Computed values

| compound | space group | system | method | energy of formation [eV/atom] | observed |
|---|---|---|---|---|---|
| LiAlSnS4 | I-4, No. 82 | - | r2SCAN+rVV10 | -1.02 | - |
| BaSrCu2O4 | P4/mmm, No. 123 | - | DFT (r2SCAN) | -1.87 | - |
| NaScTiO4 | P21 | no spin | DFT (r2SCAN) | -3.24 | - |
| K6MnS4 | P63mc, No. 186 | - | DFT (r2SCAN) | -1.32 | - |
| Ga4GeSb2Se | I-42m, No. 121 | - | r2SCAN+rVV10 | -0.25 | - |
| Sr4Zn | I4/mmm, No. 139 | - | DFT (r2SCAN) | -0.06 | - |
| Pr4CuS3 | I4/mmm, No. 139 | - | DFT (r2SCAN) | -1.75 | - |
| BaCuB2O5 | C2 | - | r2SCAN+U+rVV10 | -2.47 | - |
| Nb4V2Si5 | Ibam, No. 72 | - | DFT (r2SCAN) | -0.68 | - |
| Cs2PBr5 | I4mm | - | DFT (r2SCAN) | -1.22 | - |
| cryolite-type potassium hexafluoroyttrate | P21/c, No. 14 | - | r2SCAN+rVV10 | -3.62 | - |
| Ti4SiN3 | P63/mmc, No. 194 | - | DFT (r2SCAN) | -1.62 | - |
| OsSbS | P21/c | - | r2SCAN+rVV10 | -0.35 | - |
| BaGe7P12 | R-3, No. 148 | - | DFT (r2SCAN) | -0.22 | - |
| CuMg2AlSe4 | I-42m, No. 121 | - | DFT (r2SCAN) | -1.09 | - |
| GaAl(PO4)2 | P3121, No. 152 | - | DFT (r2SCAN) | -2.59 | - |
| Hf3Nb2B6 | Cmmm | - | DFT (r2SCAN) | -0.90 | - |
| rock-salt scandium monoantimonide | - | - | DFT (PBEsol) | -0.99 | formation enthalpy = -224 kJ/mol (298 K, direct synthesis calorimetry) |
| LaPdAl3 | I4mm, No. 107 | - | DFT (r2SCAN) | -0.75 | - |
| V2CAs | P63/mmc | - | DFT (r2SCAN) | -0.62 | - |
| orthorhombic gadolinium nickelate | - | - | DFT (r2SCAN) | -2.46 | - |
| caesium tetrathiomolybdate | Pnma, No. 62 | - | r2SCAN+rVV10 | -1.19 | - |
| CaPdZn | Pnma, No. 62 | - | DFT (r2SCAN) | -0.64 | - |
| Na2AgAs | Cmcm | - | DFT (r2SCAN) | -0.48 | - |
| V2Cr2C3 | Cmcm | - | DFT (r2SCAN) | -0.27 | - |
| c-titanium disulphide | - | - | DFT (r2SCAN) | -1.48 | TiS2 (P-3m1): formation enthalpy = -400.8 kJ/mol, or -1.385 eV/atom (298.15 K) |
| Nb3Sb2Te5 | I-43m, No. 217 | - | r2SCAN+D4 | -0.49 | - |
| Sc5S2 | C2/c, No. 15 | - | DFT (r2SCAN) | -1.12 | - |
| Y2Al3Si2 | C2/m, No. 12 | - | DFT (r2SCAN) | -0.57 | - |
| monoclinic sodium metathioantimonite | C2/c, No. 15 | - | r2SCAN+rVV10 | -0.81 | - |
| Sc2Pd5Al | Pbam, No. 55 | - | DFT (r2SCAN) | -0.93 | - |
| Sc3OsC4 | Immm | - | DFT (r2SCAN) | -0.55 | - |